DFT results

Ga1 In5 P4 Sb2 [Cm] (biaxial ε∥ = -0.8%, (001) plane) was studied in r²SCAN, where its lattice parameter a equals 15.77 Å, its b-axis length equals 4.221 Å, its c lattice constant equals 10.24 Å, its mass per unit volume equals 5.117 g/cm^3, its avg. NN distance rNN equals 2.539 Å and its shortest Ga–neighbor distance in the first coordination shell equals 2.369 Å. Ga2 Ge1 Ni12 Ta1 [I4/mmm] (biaxial ε∥ = -3%, (001) plane) was studied in r²SCAN, where its lattice parameter a equals 4.915 Å, its c lattice constant equals 14.62 Å, its mass per unit volume equals 10.32 g/cm^3, its avg. NN distance rNN equals 2.446 Å, its shortest Ga–neighbor distance in the first coordination shell equals 2.458 Å and its d_max from Ga to its first coordination shell equals 2.548 Å. Within r2SCAN+D3(BJ), C4H5BrN2O [P-1] is found to have a lattice parameter a of 6.232 Å, a b-axis length of 7.052 Å, a mass per unit volume of 2.078 g/cm^3, an avg. NN distance rNN of 1.227 Å, a shortest H–neighbor distance in the first coordination shell of 1.008 Å and a d_max from H to its first coordination shell of 1.093 Å. C7H9NO2S [P1] (at p = 2 GPa) was studied in HSE06+D3, where its lattice parameter a equals 4.841 Å, its b-axis length equals 8.000 Å, its c lattice constant equals 9.486 Å, its mass per unit volume equals 1.649 g/cm^3, its avg. NN distance rNN equals 1.155 Å and its shortest N–neighbor distance in the first coordination shell equals 1.015 Å. Experiment gives C7H9NO2S (P1) a = 5.156, b = 8.325, c = 9.858 Å (single crystal, 295 K, single-crystal X-ray diffraction, on the paper's own axes).